First-principles data

MnGeO3 (manganese metagermanate) (#161), -1.2% biaxial strain in the (0001) plane by MACE-MPA-0 (machine-learned potential) -> atomic volume 10.5 Å³/atom; vs lab value: unstrained MnGeO3 (Pbca): volume = 12.20 Å³/atom (diffraction)
V12AlSn3 (Pmmm), +0.75% biaxial strain in the (100) plane by GGA-PBE -> atomic volume 15.0 Å³/atom
Cr8PdSb4Si2 (#121) by GGA-PBE -> atomic volume 15.3 Å³/atom
Co2Fe5 (#69), -1.2% biaxial strain in the (001) plane by GGA-PBE -> atomic volume 11.3 Å³/atom
NaS2Yb (#166), +2% uniaxial strain along [0001] by SevenNet-0+D3(BJ) (machine-learned potential) -> atomic volume 22.0 Å³/atom; vs lab value: unstrained NaS2Yb (R-3m): volume = 21.68 Å³/atom (293 K, diffraction)
fluorite-type CoSi2 (Fm-3m) by GGA-PBE -> atomic volume 12.8 Å³/atom; vs lab value: volume = 12.87 Å³/atom (diffraction)
Pb7S4Se3 (R-3m), R-3m order with 14% unlike pairs by GGA-PBEsol -> atomic volume 26.8 Å³/atom
CaHfO6SrTi (#216) by GGA-PBE -> atomic volume 13.0 Å³/atom
hcp copper, -0.8% biaxial strain in the (0001) plane by GGA-PBEsol -> atomic volume 11.2 Å³/atom; vs lab value: unstrained Cu (Fm-3m): volume = 11.60 Å³/atom (diffraction)
GeS (germanium monosulfide) (#63) by rVV10 -> atomic volume 21.5 Å³/atom; vs lab value: GeS (Pnma): volume = 20.48 Å³/atom (diffraction)
WMo2 (Fmmm), -0.75% biaxial strain in the (001) plane by EAM (force field) -> atomic volume 15.6 Å³/atom
PbS2Sn (#123) by LDA -> atomic volume 24.2 Å³/atom
BiGeMgP (#160), at 4 GPa by GGA-PBE -> atomic volume 24.2 Å³/atom
monoclinic tantalum ditelluride (#12), +2% uniaxial strain along [100] by PBE+D3(BJ) -> atomic volume 25.5 Å³/atom; vs lab value: unstrained TaTe2 (C2/m): volume = 26.32 Å³/atom (diffraction)
Au2Cu (#194) by PET-OMAD-S (machine-learned potential) -> atomic volume 15.3 Å³/atom
Fe12PdPt3 (#139), -1% uniaxial strain along [001] by EAM (force field) -> atomic volume 12.1 Å³/atom
GeN8Si4Ti (#6) by GFN1-xTB (tight binding) -> atomic volume 11.5 Å³/atom
ordered InAs0.5Sb0.5 (#156), at 1.5 GPa by GGA-PBEsol -> atomic volume 30.2 Å³/atom
PbSe2Zn (#187) by rev-vdW-DF2 -> atomic volume 30.9 Å³/atom
GeBi2SeTe3 (Imm2), at 3 GPa by PET-MAD-S 1.6 (machine-learned potential) -> atomic volume 30.7 Å³/atom
La2Si3Y2 (#187), at 3 GPa by GGA-PBE -> atomic volume 29.8 Å³/atom
Li2NiMn3O8 (R-3m), -1% biaxial strain in the (0001) plane by GGA-PBE (remark: not the ground state) -> atomic volume 9.8 Å³/atom
ordered Hf0.25Zr0.75O2 (#115), -1.5% biaxial strain in the (001) plane by GGA-PBEsol -> atomic volume 10.8 Å³/atom
Sb8Te9 (#166) by PBE+D3(BJ) -> atomic volume 31.2 Å³/atom; vs lab value: volume = 31.85 Å³/atom (293 K, diffraction)